First-principles data

With r²SCANh, we obtain for ordered In0.5Ga0.5N (P3m1) (-3% [0001] uniaxial strain, lateral dimensions fixed) a calculated bandgap of 1.58 eV. When In0.5Ga0.5N (alloy, wurtzite, P63mc) is measured, the band gap is 1.75 eV (film, 295 K, optical absorption).
Calculations on Rh3Sb (I4/mmm) with PBEsol+DMFT yield a calculated bandgap of 0.00 eV.
Calculations on ordered Mg0.2Cd0.4Hg0.4Se (I-4m2) (-3.6% strain applied along the [110] axis) with HISS yield a calculated bandgap of 1.22 eV.
Calculations on In4NP2Sb (P-4m2) with TM yield a calculated bandgap of 0.00 eV.
With QSGW, we obtain for AlGe2Sb (I-42d) (biaxially strained by +1.6% in the (001) plane) a calculated bandgap of 0.73 eV.
With r2SCAN, we obtain for RbTl2InBr4 (P2/m) a calculated bandgap of 2.30 eV.
With PBEsol0, we obtain for NaCuHgGeSSe3 (P1) a calculated bandgap of 1.71 eV.
Calculations on LiHfIrSn (F-43m) with HLE17 yield a calculated bandgap of 1.69 eV.
With DD-r²SCANH, we obtain for rock-salt magnesium selenide (+1.2% strain applied along the [001] axis) a calculated bandgap of 3.17 eV. When unstrained MgSe (zinc blende, F-43m) is measured, the band gap is 4.05 eV (300 K).
Calculations on NiAl5 (P-3m1) with OFR2 yield a calculated bandgap of 0.00 eV.
With HSE06+D3(BJ), we obtain for LaSBr (lanthanum sulfobromide) (Pmmn) (at the lattice parameters of DySBr) a calculated bandgap of 3.21 eV.
With TASK, we obtain for AlGa2NO7 (Cm) a calculated bandgap of 3.24 eV.
Calculations on ordered Hg0.75Zn0.25Se0.25Te0.75 (Pmm2) with r²SCAN+D4 yield a calculated bandgap of 0.00 eV.
Calculations on pyrite-type GeN2 with DD-r²SCANH yield a calculated bandgap of 3.99 eV.
With PBEsol+D3(BJ), we obtain for MgGa2SiN4 (I-42m) a calculated bandgap of 2.83 eV.
Calculations on NiCu2Al4 (I4/mmm) with r2SCAN yield a calculated bandgap of 0.00 eV.
With HSE12s, we obtain for HfNi2Cu (I-4m2) a calculated bandgap of 0.00 eV.
Calculations on MgPt3Se8 (R-3m) with r²SCAN+D3(BJ) yield a calculated bandgap of 0.00 eV.
Calculations on HfAu2 (P6/mmm) with HISS yield a calculated bandgap of 0.00 eV.
Calculations on CdHg5S2Se4 (P1) ((001) biaxial strain, ε_∥ = +1%, ε_⊥ = 0) with CAM-B3LYP yield a calculated bandgap of 2.42 eV.
With HSE06, we obtain for IrPt2Al2 (C2/m) a calculated bandgap of 0.00 eV.
Calculations on ordered PbSe0.5Te0.5 (Pmm2) with HISS yield a calculated bandgap of 0.92 eV. When PbSe0.5Te0.5 (alloy, Fm-3m) is measured, the band gap is 0.3 eV (300 K, optical gap).
Calculations on FeSi-type RuGe (-1% strain applied along the [110] axis) with MS2 yield a calculated bandgap of 0.20 eV. Measurements on unstrained RuGe (B20 cubic, P213) find a band gap of 0.15 eV (ceramic, electrical resistivity).
Calculations on KAuCdS2 (P2/c) with LDA (VWN) yield a calculated bandgap of 1.82 eV.